Simulation summary

Formula  Symmetry  Case  Functional  Remark  Result  observed
TiPt12Sn3  P4/mmm  Ga_Sn defect (site 1 of 2), on 1 of 6 sublattice sites  DFT (PBEsol)  -  substitution energy -0.4 eV  -
Si7GeSn6  Imm2  Mg_Sn defect (site 6 of 6), on 1 of 12 sublattice sites  MS-B86bl  doubtful: it includes the strain energy of another functional's geometry  substitution energy 1.4 eV  -
Au2GeBi2  P-1  -  DFT (PBEsol)  -  ΔH_f 0.0 eV/atom  -
ordered MgS0.5Te0.5  R3m  (11-20) surface plane, 8.5 Å thick film  PET-MAD-S 1.6+D3(BJ) (machine-learned potential)  -  surface formation energy 0.5 J m⁻²  -
ordered Bi2Se0.5Te2.5  C2/m  (010) surface plane, 6.5 Å thick film  DFT (r2SCAN)  doubtful: it includes the strain energy of another functional's geometry  surface formation energy 0.4 J m⁻²  -
Ag2Cu3In  P3m1  Ni_Ag defect (site 3 of 4), on 1 of 16 sublattice sites  HSEsol  -  DOS near E_F (about ±0.4 eV) 0.259 states/eV per atom  -
BaGa3Al  -  (100) slab, approximately 11 Å thick, with Sn on the outermost Al sites  DFT (PBEsol)  -  electron work function 3.7 eV  -
Al2V2O7  C2/c  (001) surface plane, 9.7 Å thick film  LDA+U  -  net magnetization 0.2 μB per atom  -
CoTe2 (cobalt ditelluride)  C2/m  (100) surface plane, 9.6 Å thick film  hybrid DFT (HSE06)  -  DOS near E_F (about ±0.2 eV) 0.455 states/eV per atom  -
NaTiIrSn  F-43m  -  hybrid DFT (HSE06)  -  median photon energy hν for optical transitions 3.938 eV  -
HfIrCu4  F-43m  Co substituting for Ir, 1 in 4  DFT (PBEsol)  -  DOS near E_F (about ±0.4 eV) 0.669 states/eV per atom; DOS spin polarization near E_F -13.22 %; total spin magnetic moment of the cell 0.992 μB; max. atomic spin moment m_s 1.007 μB  -
Cs2CrF6  Fm-3m  -  SevenNet-l3i5 (machine-learned potential)  -  volume 21 Å³ per atom  volume 20.40 Å³/atom (diffraction)
permingeatite (Cu3SbSe4)  -  vanadium at the Sb position, on 1 of 4 sublattice sites  DFT (PBEsol)  -  DOS near E_F (about ±0.4 eV) 0.407 states/eV per atom  -
NbW3Se6Te2  P3m1  Bi substituting for Te (site 1 of 2), 1 in 6  rVV10  -  substitution energy 1.5 eV  -
Ti4AgC3  P63/mmc  Cu substituting for Ag, 25% Cu  hybrid DFT (HSE06)  -  DOS near E_F (about ±0.4 eV) 0.331 states/eV per atom  -
RuB2  -  (100) film, about 10 Å thick  hybrid DFT (HSE06)  -  theoretical bandgap energy 0.0 eV  -
MgIn3Ga2O8  Imm2  -  vdW-DF3-opt1  doubtful: it includes the strain energy of another functional's geometry  MgGa5O8–MgIn5O8 mixing energy (F-43m endmembers as reference) 15.87 meV per atom  -
Sr2Mn2SnO8  C2/m  (110) surface plane, 15.5 Å thick film  hybrid DFT (HSE06)  -  net magnetization 0.5 μB per atom  -
BaOsF6  R-3m  (11-20) surface plane, 3.8 Å thick film  hybrid DFT (HSE06)  -  theoretical bandgap energy 2.2 eV  -
CuO  I4/m  (100) surface, 10.3 Å film  DFT (r2SCAN)  -  average nearest-neighbour interatomic distance 1.903 Å; vertical distance between the film's topmost and bottommost nuclei 8.461 Å; separation of the closest pair of atoms 1.874 Å  -
YbRu2Ge2  I4/mmm  (100) surface plane, 8.4 Å thick film  hybrid DFT (HSE06)  -  theoretical bandgap energy 0.0 eV  -
Pt7Au2  P-31m  (0001) surface plane, 13.7 Å thick film  EAM (force field)  -  surface formation energy 2.4 J m⁻²  -
Sc3IrO  R-3c  -  r2SCAN+D3(BJ)-ATM  -  DOS near E_F (about ±0.2 eV) 0.948 states/eV per atom  -
K2AuCoO4  Amm2  -  SevenNet-0+D3(BJ) (machine-learned potential)  -  isotropic shear modulus μ (Hill approximation) 14.91 GPa; Hill Young's modulus E_H 39.70 GPa; Poisson's ratio from the Hill-averaged bulk and shear moduli 0.332; longitudinal wave velocity of the polycrystalline aggregate 3.664 km/s; polycrystalline transverse sound velocity 1.840 km/s; θ_D from the mean sound velocity 231.2 K  -